DFT results

Hartree-Fock run on Al2Si2SO5 (Cm) finished: shear modulus (Hill average) = 96.68 GPa, Young's modulus (Hill average) = 240.9 GPa, highest zone-centre vibration of the computed cell = 966.3 cm⁻¹, energy of mixing from AlSiO3 and AlSiS3 in the P-31m structure = 109.4 meV/atom, Poisson's ratio (Hill average) = 0.246, longitudinal speed of sound in a polycrystal = 9.549 km/s
MACE-MPA-0 (machine-learned potential) run on TaNbWSi6 (Fmm2) finished: shear modulus (Hill average) = 150.7 GPa, Young's modulus (Hill average) = 372.0 GPa, Poisson's ratio (Hill average) = 0.234, longitudinal speed of sound in a polycrystal = 7.284 km/s, transverse speed of sound in a polycrystal = 4.290 km/s, elastic Debye temperature = 585.7 K
PET-OMat-S (machine-learned potential) run on HfScAl3 (C2) finished: shear modulus (Hill average) = 55.71 GPa, Young's modulus (Hill average) = 139.3 GPa, highest zone-centre vibration of the computed cell = 373.8 cm⁻¹, Poisson's ratio (Hill average) = 0.250, longitudinal speed of sound in a polycrystal = 5.573 km/s, transverse speed of sound in a polycrystal = 3.216 km/s
LDA run on AgHg2AlTe4 (I-42m) finished: shear modulus (Hill average) = 15.82 GPa, Young's modulus (Hill average) = 43.22 GPa, elastic constant C11 = 67.47 GPa, elastic constant C12 = 47.95 GPa, elastic constant C13 = 47.24 GPa, elastic constant C33 = 64.71 GPa
CHGNet 0.3.0 (machine-learned potential) run on LaIrCoO6 (P312) finished: shear modulus (Hill average) = 23.47 GPa, Young's modulus (Hill average) = 64.33 GPa, elastic constant C11 = 138.4 GPa, elastic constant C12 = 81.51 GPa, elastic constant C13 = 61.59 GPa, elastic constant C33 = 89.42 GPa
MACE-MPA-0 (machine-learned potential) run on HfTiPt3Ni3 (Fmmm) finished: shear modulus (Hill average) = 106.6 GPa, Young's modulus (Hill average) = 275.2 GPa, highest zone-centre vibration of the computed cell = 231.2 cm⁻¹, energy of mixing from Ti2Pt3Ni3 and Hf2Pt3Ni3 in the Pmmm structure = 9.696 meV/atom, Poisson's ratio (Hill average) = 0.291, longitudinal speed of sound in a polycrystal = 5.001 km/s
r²SCAN run on Gd2S3-type Y2O3 finished: shear modulus (Hill average) = 74.57 GPa, Young's modulus (Hill average) = 193.0 GPa, Poisson's ratio (Hill average) = 0.294, longitudinal speed of sound in a polycrystal = 6.602 km/s, transverse speed of sound in a polycrystal = 3.567 km/s, elastic Debye temperature = 506.8 K; vs observed: Y2O3 (Ia-3): shear modulus = 67 GPa, Young's modulus = 181.1 GPa (polycrystal, 293 K), Poisson's ratio = 0.298 (293 K), transverse speed of sound = 3.712 km/s (polycrystal, 99.7% dense, ultrasonic); Y2O3 (cubic, Ia-3): longitudinal speed of sound = 6.66 km/s (polycrystal, 298 K, resonance), Debye temperature = 465 K (single crystal)
MACE-MPA-0 (machine-learned potential) run on Ti12Zn3Sn (Im-3m) finished: shear modulus (Hill average) = 35.30 GPa, Young's modulus (Hill average) = 94.61 GPa, highest zone-centre vibration of the computed cell = 189.1 cm⁻¹, energy of mixing from Ti3Sn and Ti3Zn in the Pm-3m structure = 8.542 meV/atom, Poisson's ratio (Hill average) = 0.340